Calculated properties

## ordered Mg0.25Hg0.375Zn0.375S in P3m1, +2% biaxial strain in the (0001) plane, other dimensions held
HSE06@PBE results
theoretical direct band gap: 1.253 eV

## CuP2 in P21/c
PET-OMAD-S+D3(BJ) (machine-learned potential) results
volume: 15 A^3/atom
experiment: volume 16.14 Å³/atom (diffraction)